{"compound": "monoclinic Al9NbZr2", "space_group": "C2/m, No. 12", "method": "MACE-MPA-0 (machine-learned potential)", "formation energy from the elements [eV atom⁻¹]": -0.46}
{"compound": "GaAl2N3", "space_group": "Cmc21", "system": "-2.4% biaxial strain in the (001) plane, other dimensions held", "method": "GGA-PBEsol", "strain energy [meV per atom]": 20.38, "mean in-plane normal stress in the tension-positive convention [GPa]": -13.28}
{"compound": "monoclinic Mo2W2S7Se", "space_group": "Cm, No. 8", "system": "+1.2% biaxial strain in the (100) plane", "method": "GFN1-xTB (tight binding)", "electron effective mass m* [m_e]": 0.82}
{"compound": "VSiC2", "space_group": "P63mc", "system": "-2.25% uniaxial strain along [1-100], other dimensions held", "method": "r²SCAN", "mean NN distance [Å]": 1.885, "smallest first-neighbour distance of silicon [Å]": 1.854, "largest Si–ligand distance in the first coordination shell [Å]": 1.913}
{"compound": "trigonal NbTa2Na3O9", "space_group": "P-3m1, No. 164", "method": "HSE06@PBE", "computed bandgap [eV]": 3.84}
{"compound": "tetragonal SnZrPb2O6", "space_group": "P4/mmm, No. 123", "method": "SevenNet-l3i5 (machine-learned potential)", "lowest zone-center optical phonon frequency (negative if imaginary) [cm⁻¹]": -117.5}
{"compound": "rhombohedral BiNbLi2O6", "space_group": "R3, No. 146", "method": "GGA-PBEsol", "computed min. direct gap [eV]": 1.566}
{"compound": "trigonal Ga4TeSeS2", "space_group": "P3m1, No. 156", "system": "-1% biaxial strain in the (0001) plane", "method": "PBE+D3(BJ)", "atomic volume [Å^3/atom]": 24.1}
{"compound": "rutile tin dioxide", "system": "-0.75% biaxial strain in the (110) plane", "method": "rigid-ion Morse (force field)", "remark": "without LO-TO splitting", "highest Γ-point phonon frequency [cm⁻¹]": 872, "experiment": "unstrained SnO2 (rutile, P42/mnm): highest zone-centre phonon = 779.2 cm⁻¹ (powder, Raman)"}
{"compound": "cubic Li3Y", "space_group": "Fm-3m, No. 225", "method": "SevenNet-0 (machine-learned potential)", "remark": "without LO-TO splitting", "highest Γ-point phonon frequency [cm⁻¹]": 256}
{"compound": "tetragonal Ag2BaO2", "space_group": "I41/amd, No. 141", "system": "on the lattice of SrAg2O2", "method": "MACE-MPA-0 (machine-learned potential)", "remark": "without LO-TO splitting", "highest Γ-point phonon frequency [cm⁻¹]": 564}
{"compound": "zinc-blende cadmium telluride", "method": "PBEsol+D3", "remark": "without LO-TO splitting", "highest Γ-point phonon frequency [cm⁻¹]": 150, "experiment": "highest zone-centre phonon = 141 cm⁻¹ (Raman scattering)"}